| Compound | Space group | Case | experimental value | Theory | Remark | Result |
|---|---|---|---|---|---|---|
| Al5P4Sb | Cm | neutral P vacancy (site 3 of 4), 50-atom cell | - | DFT-HSE06 | - | calculated maximum bandgap in the neighbourhood of the Fermi energy 0.633 eV; calculated E_LUMO − E_HOMO 0.633 eV; maximum local spin moment 0.119 Bohr magnetons |
| Zr₂Se | Cmcm | - | Zr2Se (Pnnm): volume 19.91 Å³/atom (diffraction) | DFT-PBEsol | - | mean atomic volume 21 Å³/atom |
| AuAg2Sn | I-4m2 | - | - | DFT-PBEsol | - | B0 108 GPa |
| triclinic CuWO₄ | - | (110) surface plane, slab thickness = 3.4 Å | - | HISS | not the ground state | total magnetic moment per atom 0.2 Bohr magnetons per atom |
| A15 V₃Sn | - | Mo substituting for vanadium, 1-in-24 replacement | - | MS-PBEl | - | electronic DOS in a window of about ±0.4 eV centered on the Fermi energy 1.221 states/eV per atom |
| Sc₂Ru₁₂P₇ | P-6 | - | - | BLYP | - | electronic DOS in a window of about ±0.4 eV centered on the Fermi energy 0.532 states/eV per atom |
| MnGeCl₄ | C2/m | neutral H interstitial, periodic cell with 36 atoms | - | DFT (LDA) | - | net spin magnetic moment per cell 29 Bohr magnetons; maximum local spin moment 4.702 Bohr magnetons |
| Mo₃WOs₂Te₈ | P1 | - | - | PET-OMAD-S (machine-learned potential) | - | transverse elastic wave velocity in the polycrystal 1.536 km s⁻¹; Debye temperature from elastic constants 175.5 K |